Simulation summary

## In5AsSb4 [I-4m2]
DFT (PBE) results
B0: 38 GPa

## SnSe2 [I-42d]
PET-OMAD-S (machine-learned potential) results
remark: doubtful: it relaxed to a cell whose proportions differ from the given one's by over 8%
mean atomic volume: 29.8 Å³/atom
experimental value: SnSe2 (P-3m1): volume 25.73 Å³/atom (diffraction)

## Ag3AsO4 [P-43n], neutral interstitial Xe atom, supercell of 32 atoms
r2SCAN meta-GGA results
electronic DOS in a window of about ±0.4 eV centered on the Fermi energy: 0.080 states/eV per atom

## Si4Ge3C [P-43m], Bi dopant on a Si site, 1-in-16 replacement
DFT (PBEsol) results
electronic DOS in a window of about ±0.4 eV centered on the Fermi energy: 0.169 states/eV per atom

## InGaPAs [P3m1], Zn dopant on an In site (next to 3 As and 1 P), 1-in-8 replacement
DFT (PBEsol) results
lattice parameter a: 4.015 Å
c-axis length: 13.46 Å
mean dopant-site bond length (CN = 4): 2.395 Å
per-atom volume change ΔV/V0: -2.274 %

## In4Ga6ScAlN12 [Cm]
DFT (PBE) results
average distance from Al to its 4 nearest neighbors: 1.944 Å
average distance from Sc to its 4 nearest neighbors: 2.096 Å

## AlIn [R-3m], Si dopant on an In site, 1-in-16 replacement
DFT (PBE) results
remark: doubtful: the k-mesh, or the interpolation on it, may be too coarse
electronic DOS in a window of about ±0.4 eV centered on the Fermi energy: 0.335 states/eV per atom

## TaRu2Al [P4/mmm]
DFT (PBE) results
B0: 230 GPa

## ZnSnO3 [R32], neutral O vacancy (site 1 of 2), 40-atom cell, μi = μi(pure element)
SevenNet-0+D3(BJ) (machine-learned potential) results
defect formation enthalpy ΔHf: 3.78 eV

## Ga4Al2SbPAs4 [C2]
DFT-LDA results
E_form: -0.35 eV/atom

## AuInO2 [R-3m], neutral Au self-interstitial, 28-atom cell, μi = μi(pure element)
MACE-MPA-0 (machine-learned potential) results
defect formation enthalpy ΔHf: 2.37 eV

## AlSb, (110) slab, 8.7 Å thin film
optB86b-vdW results
calculated VBM–CBM gap: 0.71 eV
experimental value: bulk AlSb (zincblende, F-43m): band gap 1.58 eV (300 K)

## IrSi [P213], (001) slab, 9.5 Å thin film
r2SCAN meta-GGA results
electron work function: 4.72 eV
experimental value: IrSi (Pnma): work function 5.08 eV (photoemission in UHV)

## Hg2P3Cl [C2/c], (001) slab, 3.7 Å thin film
DFT (PBE) results
ionization potential: 5.28 eV

## In4PSb3 [Amm2]
vdW-DF-cx results
mean atomic volume: 33.1 Å³/atom

## TiZrCN [P4/mmm], (110) slab, 9.0 Å thin film
r2SCAN meta-GGA results
mean distance to the closest neighbouring atom: 2.147 Å
distance between the top and bottom atomic planes of the slab: 6.866 Å
smallest interatomic separation: 2.006 Å

## D022 VAl3, (100) slab, 5.7 Å thin film
DFT (PBE) results
mean distance to the closest neighbouring atom: 2.663 Å
distance between the top and bottom atomic planes of the slab: 3.907 Å
smallest interatomic separation: 2.597 Å

## W2MoGe2Si4 [Cm], Ga substituting for Si (next to 2 Ge, 3 Mo, 3 Si and 2 W), 1 in 12
optB88-vdW results
electronic DOS in a window of about ±0.4 eV centered on the Fermi energy: 0.200 states/eV per atom

## AgInTe2 [R3m], (11-20) surface, 7.0 Å film
DFT-LDA results
EA: 4.72 eV

## WAl5 [P6322], Ga dopant on an Al site (site 2 of 3), 1-in-30 replacement
revTPSS results
electronic DOS in a window of about ±0.4 eV centered on the Fermi energy: 0.185 states/eV per atom

## tetragonal WSi2 [I4/mmm], (110) surface, 4.5 Å film
DFT-LDA results
electron work function: 4.62 eV
experimental value: WSi2 (I4/mmm): work function 4.62 eV

## ZrP2 [Pnma], (010) slab, 7.0 Å thin film
DFT (PBE) results
remark: doubtful
electronic DOS in a window of about ±0.2 eV centered on the Fermi energy: 0.248 states/eV per atom

## Ge2Sb2Te5 [Cm], (010) slab, 12.0 Å thin film
DFT (PBEsol) results
surface energy per unit area: 0.23 J/m2

## AuCuSnBi [Pmm2]
DFT (PBEsol) results
remark: doubtful: it includes the strain energy of another functional's geometry
E_form: -0.03 eV/atom